{"formula": "trigonal Ni6ScSi6", "sg": "P-31m", "case": "Co(Ni) center, 1 of 18 replaced", "xc": "DFT (r2SCAN)", "lattice constant a [Å]": 4.896, "lattice constant c [Å]": 7.535, "mean distance from the doped site to its 10 nearest neighbours [Å]": 2.412, "change in volume per atom [%]": -0.143}
{"formula": "tetragonal Al2CoLaMg", "sg": "P4/mmm", "case": "Ni(Co) center, 1 of 8 replaced", "xc": "DFT (r2SCAN)", "lattice constant a [Å]": 4.579, "lattice constant c [Å]": 4.762, "mean distance from the doped site to its 6 nearest neighbours [Å]": 2.338, "change in volume per atom [%]": 0.275}
{"formula": "orthorhombic Ge3Y2", "sg": "Immm", "xc": "DFT (PBEsol)", "lattice constant a [Å]": 4.011, "lattice constant b [Å]": 6.315, "lattice constant c [Å]": 8.318}
{"formula": "hexagonal HfIn7Pt12", "sg": "P-6m2", "case": "near configuration", "xc": "DFT (r2SCAN)", "lattice constant a [Å]": 5.616, "lattice constant c [Å]": 27.69, "shortest distance between the two Hf atoms [Å]": 3.242}
{"formula": "monoclinic CGe2Si13", "sg": "Cm", "case": "As(Si) center (site 13 of 13), 1 of 39 replaced", "xc": "DFT (r2SCAN)", "lattice constant a [Å]": 16.38, "lattice constant b [Å]": 3.797, "lattice constant c [Å]": 12.51, "mean distance from the doped site to its 4 nearest neighbours [Å]": 2.453, "change in volume per atom [%]": 0.140}
{"formula": "cubic LaNi4Sc", "sg": "F-43m", "xc": "DFT (r2SCAN)", "lattice constant a [Å]": 7.090}
{"formula": "cubic AuBaGe", "sg": "P213", "case": "Pt(Au) center, with 12.5% platinum", "xc": "DFT (r2SCAN)", "lattice constant a [Å]": 6.921, "mean distance from the doped site to its 3 nearest neighbours [Å]": 2.417, "change in volume per atom [%]": -0.780}
{"formula": "tetragonal BiCa2K2Sb", "sg": "P4mm", "xc": "DFT (r2SCAN)", "lattice constant a [Å]": 5.361, "lattice constant c [Å]": 8.343}
{"formula": "BaAgCuAs2", "sg": "P4/nmm", "xc": "DFT (r2SCAN)", "lattice constant a [Å]": 4.523, "lattice constant c [Å]": 10.49, "density [g/cm³]": 7.098, "mean distance to the nearest neighbour [Å]": 2.743, "mean distance from Ag to its 4 nearest neighbours [Å]": 2.754}
{"formula": "monoclinic Co2MnSe6", "sg": "C2/m", "xc": "rVV10", "lattice constant a [Å]": 12.41, "lattice constant b [Å]": 3.544, "lattice constant c [Å]": 8.168, "density [g/cm³]": 6.124, "mean distance to the nearest neighbour [Å]": 2.415, "β of the conventional cell [°]": 102.5}
{"formula": "rhombohedral ordered HfTa2.5Nb0.5C4", "sg": "R3m", "case": "Zr(Hf) center (site 2 of 2), with 16.7% zirconium", "xc": "DFT (r2SCAN)", "lattice constant a [Å]": 3.189, "lattice constant c [Å]": 62.43, "mean distance from the doped site to its 6 nearest neighbours [Å]": 2.308, "change in volume per atom [%]": 0.179}
{"formula": "rock-salt BaO", "sg": "Fm-3m", "case": "Zr substituting for Ba, 1 in 16", "xc": "DFT (r2SCAN)", "lattice constant a [Å]": 5.461, "mean distance from the doped site to its 6 nearest neighbours [Å]": 2.189, "change in volume per atom [%]": -4.357}
{"formula": "rhombohedral Ag4GeSb3Te8", "sg": "R-3m", "case": "Se(Te) center (next to 3 Ag and 3 Sb), with 6.25% selenium", "xc": "DFT (r2SCAN)", "lattice constant a [Å]": 8.545, "lattice constant c [Å]": 20.72, "mean distance from the doped site to its 6 nearest neighbours [Å]": 2.930, "change in volume per atom [%]": -0.995}
{"formula": "thortveitite-type In2Ge2O7", "sg": "C2/m", "case": "As substituting for In, 1 in 6", "xc": "hybrid DFT (HSE06)", "lattice constant a [Å]": 6.696, "lattice constant b [Å]": 8.870, "lattice constant c [Å]": 4.892, "mean distance from the doped site to its 6 nearest neighbours [Å]": 2.181, "change in volume per atom [%]": -0.321}
{"formula": "tetragonal Mo4Ta3Ti", "sg": "P4/mmm", "xc": "DFT (r2SCAN)", "lattice constant a [Å]": 4.529, "lattice constant c [Å]": 6.402}
{"formula": "monoclinic LaP2Sb", "sg": "Cm", "xc": "DFT (r2SCAN)", "lattice constant a [Å]": 11.37, "lattice constant b [Å]": 4.005, "lattice constant c [Å]": 4.355, "density [g/cm³]": 5.405, "mean distance to the nearest neighbour [Å]": 2.649, "β of the conventional cell [°]": 91.52}
{"formula": "trigonal PtTe2", "sg": "P-3m1", "xc": "DFT (PBEsol)", "lattice constant a [Å]": 4.046, "lattice constant c [Å]": 5.133, "density [g/cm³]": 10.28, "mean distance to the nearest neighbour [Å]": 2.695, "mean distance from Pt to its 6 nearest neighbours [Å]": 2.695, "observed": "a = 4.01, c = 5.201 Å (CdI2 type), density = 10.16 g/cm³ (moncheite)"}
{"formula": "tavorite-type FLiO4PV", "case": "Mo(V) center (site 1 of 2), with 16.7% molybdenum", "xc": "hybrid DFT (HSE06)", "lattice constant a [Å]": 5.201, "lattice constant b [Å]": 5.317, "lattice constant c [Å]": 7.335, "mean distance from the doped site to its 6 nearest neighbours [Å]": 2.070, "change in volume per atom [%]": 1.364}
{"formula": "cubic Ag3Te4V", "sg": "P-43m", "case": "Bi(Te) center, with 25% bismuth", "xc": "DFT (r2SCAN)", "lattice constant a [Å]": 6.395, "mean distance from the doped site to its 4 nearest neighbours [Å]": 2.766, "change in volume per atom [%]": -0.942}
{"formula": "Co3PtAl4", "sg": "P4/mmm", "case": "Si substituting for Al, 1 in 16", "xc": "DFT (r2SCAN)", "lattice constant a [Å]": 3.949, "lattice constant c [Å]": 6.170, "mean distance from the doped site to its 13 nearest neighbours [Å]": 2.597, "change in volume per atom [%]": -0.448}
{"formula": "Al6P3As2Sb", "sg": "Cm", "case": "Hg substituting for Al (site 4 of 6), 1 in 36", "xc": "DFT (r2SCAN)", "lattice constant a [Å]": 13.33, "lattice constant b [Å]": 3.974, "lattice constant c [Å]": 11.40, "mean distance from the doped site to its 4 nearest neighbours [Å]": 2.578, "change in volume per atom [%]": 0.408}
{"formula": "L10 VIr", "sg": "P4/mmm", "xc": "DFT (r2SCAN)", "lattice constant a [Å]": 2.737, "lattice constant c [Å]": 3.641, "observed": "a = 2.77, c = 3.651 Å (diffraction)"}
{"formula": "Mg5Ag2Zn", "sg": "Pbam", "case": "Ni substituting for Zn, 1 in 4", "xc": "DFT (r2SCAN)", "lattice constant a [Å]": 5.835, "lattice constant b [Å]": 11.17, "lattice constant c [Å]": 4.566, "mean distance from the doped site to its 8 nearest neighbours [Å]": 2.699, "change in volume per atom [%]": -1.325}
{"formula": "rhombohedral ordered Cs1.5Na1.5As", "sg": "R-3m", "case": "Mg(Na) center, 1 of 12 replaced", "xc": "DFT (r2SCAN)", "lattice constant a [Å]": 6.815, "lattice constant c [Å]": 24.80, "mean distance from the doped site to its 2 nearest neighbours [Å]": 2.510, "change in volume per atom [%]": 1.805}